Computed values

PBEsol run on HfSnSi2O8 (Cmmm) (remark: doubtful: it includes the strain energy of another functional's geometry) finished: enthalpy of formation = -2.61 eV/atom
PBEsol run on Y5Pd2Bi (I4/mcm) finished: enthalpy of formation = -0.72 eV/atom
r²SCAN run on trititanium aluminide (P6_3/mmc) (remark: doubtful: it includes the strain energy of another functional's geometry) finished: enthalpy of formation = -0.31 eV/atom; vs experimental value: formation enthalpy = -100 kJ/mol
SevenNet-l3i5 (machine-learned potential) run on BiGaO3 (P63/mmc) finished: enthalpy of formation = -1.45 eV/atom